{"compound": "W2MoO9", "space_group": "Cmmm", "method": "PBE", "remark": "doubtful: the gap is so narrow that the bands may be crossed or inverted", "theoretical band gap [eV]": 0.14}
{"compound": "Cs₂LiScCl₆ (cesium lithium scandium chloride)", "space_group": "No. 166", "method": "HSE06", "theoretical band gap [eV]": 5.43}
{"compound": "Ca3GeSe4", "space_group": "Pmmm", "method": "HSE06@PBE", "theoretical band gap [eV]": 1.92}
{"compound": "rutile TiO2", "space_group": "P42/mnm", "system": "+2% uniaxial strain along [100]", "method": "GW (G0W0@PBEsol)", "remark": "doubtful: the step to a band edge, which was taken from another method's bands, may not hold here", "theoretical band gap [eV]": 3.26, "observed": "unstrained TiO2 (rutile, P42/mnm): band gap = 3.05 eV (crystalline)"}
{"compound": "Al3GaO6", "space_group": "R3", "method": "PBE", "theoretical band gap [eV]": 4.92, "observed": "Al3GaO6 (alloy, R-3c): band gap = 7.88 eV (film, XPS energy-loss onset)"}
{"compound": "CuAu-ordered Ga₂AsP", "system": "+3% biaxial strain in the (001) plane, other dimensions held", "method": "PBE0@PBE", "theoretical band gap [eV]": 1.62, "observed": "unstrained GaP0.5As0.5 (alloy, F-43m): band gap = 2.05 eV"}
{"compound": "CaZn3O4", "space_group": "Pmm2", "method": "PW91", "theoretical band gap [eV]": 1.29}
{"compound": "Ga₄Al₂P₃N₃", "space_group": "No. 6", "method": "PBEsol", "theoretical band gap [eV]": 0.00}